palmierite-type Ba3Nb2O8
functional: r2SCAN+D3(BJ)
calculated max. energy gap near EF: 5.298 eV
calculated energy gap between occupied and unoccupied states: 5.298 eV

F6 Ga1 Tl1 (R-3)
functional: r2SCANh
calculated max. energy gap near EF: 4.740 eV
calculated energy gap between occupied and unoccupied states: 4.740 eV

ZnHfN2 (I-42d)
functional: DFT-PBEsol
calculated max. energy gap near EF: 2.076 eV
calculated energy gap between occupied and unoccupied states: 2.076 eV

Be2 N3 P1 (Cmc21)
functional: r2SCAN+D3(BJ)
calculated max. energy gap near EF: 5.525 eV
calculated energy gap between occupied and unoccupied states: 5.525 eV

Al2 P1 Sb1 (I-42d), S-on-Sb substitution, 1 out of 10
functional: DFT-PBEsol
calculated max. energy gap near EF: 1.082 eV
calculated energy gap between occupied and unoccupied states: 0.000 eV

As6 Ga4 In3 P1 (Cm), Ge-on-As substitution (site 5 of 6), 5.56% Ge-doped
functional: TASK
calculated max. energy gap near EF: 0.878 eV
calculated energy gap between occupied and unoccupied states: 0.000 eV

Ba2Al8SeS13 (P1)
functional: DD-RSH-CAM
calculated max. energy gap near EF: 4.724 eV
calculated energy gap between occupied and unoccupied states: 4.724 eV

F2 K3 Na1 O6 P2 (P-3m1)
functional: r2SCANh
calculated max. energy gap near EF: 6.317 eV
calculated energy gap between occupied and unoccupied states: 6.317 eV

stannite Cu2CdSnTe4
functional: DFT (LDA)
calculated max. energy gap near EF: 0.351 eV
calculated energy gap between occupied and unoccupied states: 0.000 eV

CsGeBrI2 (P1), neutral Cs vacancy, 30-atom cell
functional: DFT-HSE06
calculated max. energy gap near EF: 0.802 eV
calculated energy gap between occupied and unoccupied states: 0.000 eV

Al1 As5 Ga5 Sb1 (Cm), Bi-on-Sb substitution, 1 out of 4
functional: r2SCAN-L
calculated max. energy gap near EF: 0.636 eV
calculated energy gap between occupied and unoccupied states: 0.636 eV

Al4 As1 P1 Sb2 (P3m1)
functional: DFT-HSE06
calculated max. energy gap near EF: 1.034 eV
calculated energy gap between occupied and unoccupied states: 1.034 eV

Cd1 Cu2 Ge1 S2 Se2 (C2), Hg-on-Cd substitution, 1 out of 4
functional: DD-r2SCANH+SOC
calculated max. energy gap near EF: 0.958 eV
calculated energy gap between occupied and unoccupied states: 0.958 eV

Cr1 Ga1 Mg1 S4 (Imma), neutral Cr vacancy, 28-atom supercell
functional: DD-r2SCANH
remark: doubtful: the moment doesn't fit the electron count, so bands are partly filled on this k-mesh
calculated max. energy gap near EF: 0.351 eV
calculated energy gap between occupied and unoccupied states: 0.000 eV
net spin magnetisation per cell: 11 Bohr magnetons
largest single-site spin moment (m_max): 2.938 Bohr magnetons

Ba1 Ca1 S3 Zn1 (Cmcm)
functional: HSEsol
calculated max. energy gap near EF: 3.032 eV
calculated energy gap between occupied and unoccupied states: 3.032 eV

Cd3SnSe4 (I-42m), Pb substituting for Sn, 1 in 4
functional: r2SCAN-L
calculated max. energy gap near EF: 1.130 eV
calculated energy gap between occupied and unoccupied states: 1.130 eV

Be1 Mg1 Se2 (Cm)
functional: DFT-HSE06
calculated max. energy gap near EF: 3.695 eV
calculated energy gap between occupied and unoccupied states: 3.695 eV

YSc5InN7 (Cm), neutral N vacancy (site 6 of 7), 28-atom cell
functional: DFT-HSE06
calculated max. energy gap near EF: 1.075 eV
calculated energy gap between occupied and unoccupied states: 0.000 eV

Bi1 Sb1 Sn1 Te4, Pb-on-Bi substitution in a sheet, 1 out of 4
functional: rVV10
calculated max. energy gap near EF: 0.634 eV
calculated energy gap between occupied and unoccupied states: 0.000 eV

calcium tellurate (CaTeO4) (Pbcn), Zn-on-Ca substitution, 1 out of 8
functional: DD-PBE0
calculated max. energy gap near EF: 5.322 eV
calculated energy gap between occupied and unoccupied states: 5.322 eV

CoC4N2H4Cl2, nanosheet
functional: DFT-HSE06
calculated max. energy gap near EF: 3.016 eV
calculated energy gap between occupied and unoccupied states: 3.016 eV
largest single-site spin moment (m_max): 2.692 Bohr magnetons

Ag1 I2 Tl1 (I4/mcm)
functional: B1WC
calculated max. energy gap near EF: 2.308 eV
calculated energy gap between occupied and unoccupied states: 2.308 eV

Mo1 S1 Te1 (Pnma)
functional: rev-vdW-DF2
calculated max. energy gap near EF: 0.775 eV
calculated energy gap between occupied and unoccupied states: 0.775 eV

Al15 C8 Ge1 O8 (R-3m)
functional: DFT-HSE06
calculated max. energy gap near EF: 1.284 eV
calculated energy gap between occupied and unoccupied states: 0.000 eV

IGZO (InGaZnO4) (R3m), Sc-on-In substitution, 1 out of 4
functional: DFT-HSE06
calculated max. energy gap near EF: 3.288 eV
calculated energy gap between occupied and unoccupied states: 3.288 eV
measured: undoped InGaZnO4 (R-3m): band gap 3.27 eV (powder, optical gap)

As5 Ga1 In7 Sb3 (R3m), neutral Ga-on-In antisite defect (site 1 of 7), 48-atom supercell
functional: PBE0
calculated max. energy gap near EF: 0.544 eV
calculated energy gap between occupied and unoccupied states: 0.544 eV

Ag1 Rb2 Se4 V1 (Fddd), Hf-on-vanadium substitution, 1 out of 4
functional: DFT-HSE06
calculated max. energy gap near EF: 2.046 eV
calculated energy gap between occupied and unoccupied states: 0.000 eV

Hg1 Se1 Te2 Zn2 (Pm), Cd-on-Zn substitution (site 4 of 4), 25% Cd-doped
functional: DFT-r2SCAN
calculated max. energy gap near EF: 0.481 eV
calculated energy gap between occupied and unoccupied states: 0.481 eV

Al1 As4 Ga1 In2 (I-42m), Si-on-Ga substitution, 1 out of 5
functional: DFT-HSE06
calculated max. energy gap near EF: 0.943 eV
calculated energy gap between occupied and unoccupied states: 0.000 eV

Ge1 Hf2 O8 Sn1 (Cmm2)
functional: DFT-HSE06
calculated max. energy gap near EF: 4.360 eV
calculated energy gap between occupied and unoccupied states: 4.360 eV

Al2SnO5 (Cmcm), Sb substituting for Sn, 1 in 6
functional: DFT-HSE06
calculated max. energy gap near EF: 3.307 eV
calculated energy gap between occupied and unoccupied states: 0.933 eV
net spin magnetisation per cell: 1 Bohr magnetons
largest single-site spin moment (m_max): 0.190 Bohr magnetons

aluminum tetraoxycarbide (Al4CO4) (Cmc21), Ag-on-Al substitution (site 1 of 3), 1 out of 24
functional: M06-SX
calculated max. energy gap near EF: 3.091 eV